AgZnScSe3 (Cm)
functional: DFT-LDA
formation energy: -0.83 eV per atom

Mn3GaN (Pm-3m)
functional: BEEF-vdW
remark: doubtful: the cells may be in different spin or electronic states, so their differences needn't come from the stated change
V/N: 10.8 Å³ per atom
experiment: volume = 11.85 Å³/atom (diffraction)